Calculated properties

Task: estimate the PET-OMat-S (machine-learned potential) result for W2N in P-31m (+2% biaxial strain in the (0001) plane).
Answer: average volume per atom 12.6 Å^3/atom

Task: estimate the r2SCAN result for hcp aluminium in No. 194.
Answer: average volume per atom 15.9 Å^3/atom
Experimentally, Al (Fm-3m) has a volume of 16.60 Å³/atom (diffraction).

Q: What does r2SCAN give for titanium orthosilicate in No. 12 (+1.5% uniaxial strain along [010])?
A: The average volume per atom is 10.1 Å^3/atom.

Task: estimate the SevenNet-0+D3(BJ) (machine-learned potential) result for CaBaHfZrO$_{6}$ in No. 6.
Answer: average volume per atom 14.3 Å^3/atom

Q: What does PBEsol give for CdZnO$_{2}$ in No. 166?
A: The average volume per atom is 11.2 Å^3/atom.

Task: estimate the MACE-MPA-0 (machine-learned potential) result for InAlAsSb in No. 25.
Answer: average volume per atom 29.4 Å^3/atom

Task: estimate the PBEsol result for P2S5 in Fdd2.
Answer: average volume per atom 24.5 Å^3/atom

Q: What does PBE give for InGa$_{4}$Al$_{3}$N$_{8}$ in No. 8 (+1% uniaxial strain along [001])?
A: The average volume per atom is 11.9 Å^3/atom.

Q: What does PBE give for CuAgBrI in No. 160 (remark: doubtful)?
A: The average volume per atom is 29.8 Å^3/atom.

Q: What does PBEsol give for SnSiSe$_{4}$ in No. 5 (-3% biaxial strain in the (010) plane)?
A: The average volume per atom is 29.4 Å^3/atom.

Q: What does PBE give for SnAl2 in Immm (at 3 GPa)?
A: The average volume per atom is 19.8 Å^3/atom.

Task: estimate the MACE-MPA-0 (machine-learned potential) result for TiV$_{2}$W$_{3}$N$_{6}$ in No. 44.
Answer: average volume per atom 9.5 Å^3/atom